Simulation summary

Calculations on TaNbRu6 (P4/mmm) with PET-OMAD-S (machine-learned potential) yield an elastic constant C44 of 161.6 GPa, a Poisson's ratio (Hill average) of 0.310, a longitudinal speed of sound in a polycrystal of 5.875 km/s, a transverse speed of sound in a polycrystal of 3.083 km/s and an elastic Debye temperature of 423.2 K.
Calculations on LaBiAl₂O₆ (P3̄m1) with MACE-MPA-0+D3(BJ) (machine-learned potential) yield an elastic constant C44 of 108.6 GPa and a Poisson's ratio (Hill average) of 0.414.
Calculations on NbP (I41md) with r²SCAN yield an elastic constant C44 of 108.2 GPa, a Poisson's ratio (Hill average) of 0.257, a longitudinal speed of sound in a polycrystal of 7.339 km/s, a transverse speed of sound in a polycrystal of 4.199 km/s and an elastic Debye temperature of 551.6 K. As measured, it has a C44 of 109 GPa (tetragonal non-centrosymmetric, single crystal, 77 K, ultrasound pulse-echo).
With PET-OMAD-S+D3(BJ) (machine-learned potential), we obtain for SnSi₇C₈ (R3m) an elastic constant C44 of 125.8 GPa, a Poisson's ratio (Hill average) of 0.204, a Vickers hardness (empirical estimate) of 22.92 GPa, a longitudinal speed of sound in a polycrystal of 10.16 km/s, a transverse speed of sound in a polycrystal of 6.197 km/s and an elastic Debye temperature of 921.7 K.
With PET-OMat-S (machine-learned potential), we obtain for InAlPSb (R3m) (keeping the InGaPSb lattice) an elastic constant C44 of 25.20 GPa, a Poisson's ratio (Hill average) of 0.268, a longitudinal speed of sound in a polycrystal of 4.607 km/s, a transverse speed of sound in a polycrystal of 2.594 km/s and an elastic Debye temperature of 282.4 K.
With PET-MAD-S 1.6+D3(BJ) (machine-learned potential), we obtain for Ga₂SeS (P6̄m2) an elastic constant C44 of 10.00 GPa and a Poisson's ratio (Hill average) of 0.251.
With PET-MAD-S 1.6+D3(BJ) (machine-learned potential), we obtain for In₂SeS (P6̄m2) an elastic constant C44 of 9.65 GPa.
Calculations on Zr₂TiSiO₈ (I4̄m2) with MACE-MPA-0 (machine-learned potential) yield an elastic constant C44 of 53.66 GPa, a Poisson's ratio (Hill average) of 0.337, a longitudinal speed of sound in a polycrystal of 8.082 km/s, a transverse speed of sound in a polycrystal of 4.012 km/s and an elastic Debye temperature of 584.4 K.
With PET-OMat-S (machine-learned potential), we obtain for Ti₂IrCu (P4/mmm) an elastic constant C44 of 83.67 GPa, a Poisson's ratio (Hill average) of 0.354, a longitudinal speed of sound in a polycrystal of 4.944 km/s, a transverse speed of sound in a polycrystal of 2.353 km/s and an elastic Debye temperature of 321.4 K.
Calculations on FeCoNi (P3m1) with PET-OMat-S (machine-learned potential) yield an elastic constant C44 of 41.29 GPa.
Calculations on Hf₄Al₂CO (P3̄m1) with MACE-MPA-0 (machine-learned potential) yield an elastic constant C44 of 97.85 GPa.
Calculations on InBAsBi (R3m) with PET-MAD-S 1.6 (machine-learned potential) yield an elastic constant C44 of 33.41 GPa, a Poisson's ratio (Hill average) of 0.245, a longitudinal speed of sound in a polycrystal of 3.942 km/s, a transverse speed of sound in a polycrystal of 2.290 km/s and an elastic Debye temperature of 260.3 K.
With PET-OMat-S (machine-learned potential), we obtain for Pb2SeTe (R-3m) an elastic constant C44 of 32.03 GPa, a Poisson's ratio (Hill average) of 0.314, a longitudinal speed of sound in a polycrystal of 2.975 km/s, a transverse speed of sound in a polycrystal of 1.550 km/s and an elastic Debye temperature of 161.6 K.
With PET-OMat-S (machine-learned potential), we obtain for MnPt₂Co (P3m1) (remark: not the ground state) an elastic constant C44 of 31.53 GPa, a Poisson's ratio (Hill average) of 0.379, a longitudinal speed of sound in a polycrystal of 3.938 km/s, a transverse speed of sound in a polycrystal of 1.740 km/s and an elastic Debye temperature of 241.5 K.
Calculations on ScFe₂BiO₆ (R3) with SevenNet-0 (machine-learned potential) yield an elastic constant C44 of 54.98 GPa, a Poisson's ratio (Hill average) of 0.297, a longitudinal speed of sound in a polycrystal of 5.500 km/s, a transverse speed of sound in a polycrystal of 2.957 km/s and an elastic Debye temperature of 428.4 K.
Calculations on HgZnS₂ (R3m) with MACE-MPA-0+D3(BJ) (machine-learned potential) yield an elastic constant C44 of 17.44 GPa, a Poisson's ratio (Hill average) of 0.358, a longitudinal speed of sound in a polycrystal of 3.905 km/s, a transverse speed of sound in a polycrystal of 1.834 km/s and an elastic Debye temperature of 217.3 K.
Calculations on BAl₂NP₂ (P3m1) with PET-MAD-S 1.6+D3(BJ) (machine-learned potential) yield an elastic constant C44 of 58.65 GPa, a Poisson's ratio (Hill average) of 0.247, a Vickers hardness (empirical estimate) of 11.12 GPa, a longitudinal speed of sound in a polycrystal of 8.844 km/s, a transverse speed of sound in a polycrystal of 5.125 km/s and an elastic Debye temperature of 704.4 K.
With PET-OMat-S (machine-learned potential), we obtain for Li₅Cl₄Br (R3̄m) an elastic constant C44 of 17.21 GPa, a Poisson's ratio (Hill average) of 0.237, a longitudinal speed of sound in a polycrystal of 4.803 km/s, a transverse speed of sound in a polycrystal of 2.820 km/s and an elastic Debye temperature of 356.6 K.
Calculations on C7Sn (P3m1) with GFN1-xTB (tight binding) (remark: doubtful: the cell is unstable against strain in DFT) yield an elastic constant C44 of 52.01 GPa.
Calculations on InGa₂PAs₂ (P3m1) with DFT-LDA yield an elastic constant C44 of 34.39 GPa, a Poisson's ratio (Hill average) of 0.268, a Vickers hardness (empirical estimate) of 5.900 GPa, a longitudinal speed of sound in a polycrystal of 4.849 km/s, a transverse speed of sound in a polycrystal of 2.731 km/s and an elastic Debye temperature of 318.1 K.
Calculations on CoNiCu2 (P3m1) with EAM (force field) yield an elastic constant C44 of 44.47 GPa, a Poisson's ratio (Hill average) of 0.314, a longitudinal speed of sound in a polycrystal of 5.009 km/s, a transverse speed of sound in a polycrystal of 2.609 km/s and an elastic Debye temperature of 384.9 K.
With MACE-MPA-0 (machine-learned potential), we obtain for CrTiSiN (R3m) an elastic constant C44 of 58.75 GPa, a Poisson's ratio (Hill average) of 0.299, a longitudinal speed of sound in a polycrystal of 6.683 km/s, a transverse speed of sound in a polycrystal of 3.580 km/s and an elastic Debye temperature of 528.8 K.
Calculations on Mo (Im3̄m) with AM05 yield an elastic constant C44 of 108.5 GPa, a Poisson's ratio (Hill average) of 0.305, a longitudinal speed of sound in a polycrystal of 6.624 km/s, a transverse speed of sound in a polycrystal of 3.509 km/s and an elastic Debye temperature of 469.6 K. In the lab, it shows a C44 of 110 GPa (single crystal, 293 K, ultrasonic), a Poisson's ratio of 0.3 (bcc, polycrystal, from sound speeds), a longitudinal speed of sound of 6.25 km/s (polycrystal, 295 K), a transverse speed of sound of 3505 m/s (293 K) and a Debye temperature of 470 K (bcc (β), calorimetric, low-temperature specific heat).
Calculations on CrTiC₂ (R3̄m) with SevenNet-0 (machine-learned potential) yield an elastic constant C44 of 144.3 GPa, a Poisson's ratio (Hill average) of 0.329, a longitudinal speed of sound in a polycrystal of 8.514 km/s, a transverse speed of sound in a polycrystal of 4.299 km/s and an elastic Debye temperature of 685.8 K.
With r²SCAN, we obtain for Ga-III an elastic constant C44 of 2.80 GPa.
With PET-OMat-S (machine-learned potential), we obtain for MnTi₂PbO₆ (R3) an elastic constant C44 of 28.76 GPa, a Poisson's ratio (Hill average) of 0.334, a longitudinal speed of sound in a polycrystal of 5.261 km/s, a transverse speed of sound in a polycrystal of 2.627 km/s and an elastic Debye temperature of 382.2 K.
With MACE-MPA-0 (machine-learned potential), we obtain for NbAsO₅ (P4/nmm) an elastic constant C44 of 33.00 GPa, a Poisson's ratio (Hill average) of 0.281, a longitudinal speed of sound in a polycrystal of 5.763 km/s, a transverse speed of sound in a polycrystal of 3.181 km/s and an elastic Debye temperature of 439.5 K.
Calculations on Sn₃Si₃CGe₅ (P3m1) with PET-OMat-S (machine-learned potential) yield an elastic constant C44 of 35.24 GPa.
Calculations on face-centered cubic Au with r²SCAN yield an elastic constant C44 of 27.07 GPa, a Poisson's ratio (Hill average) of 0.441, a longitudinal speed of sound in a polycrystal of 3.116 km/s, a transverse speed of sound in a polycrystal of 1.013 km/s and an elastic Debye temperature of 132.1 K. As measured, Au (Fm-3m) has a C44 of 42 GPa (cubic, single crystal, 296.5 K), a Poisson's ratio of 0.42 (hard drawn), a longitudinal speed of sound of 3.24 km/s (approximate), a transverse speed of sound of 1190 m/s (fcc) and a Debye temperature of 175 K (from electrical resistivity).
With PET-OMat-S+D3(BJ) (machine-learned potential), we obtain for NbF₅ (I4/m) (keeping the BiF₅ lattice) an elastic constant C44 of 12.66 GPa and a Poisson's ratio (Hill average) of 0.176.
With MACE-MPA-0 (machine-learned potential), we obtain for AgCd2OH3 (P4/mmm) an elastic constant C44 of 12.55 GPa.
With GGA-PBE, we obtain for fcc Cs an elastic constant C44 of 4.24 GPa.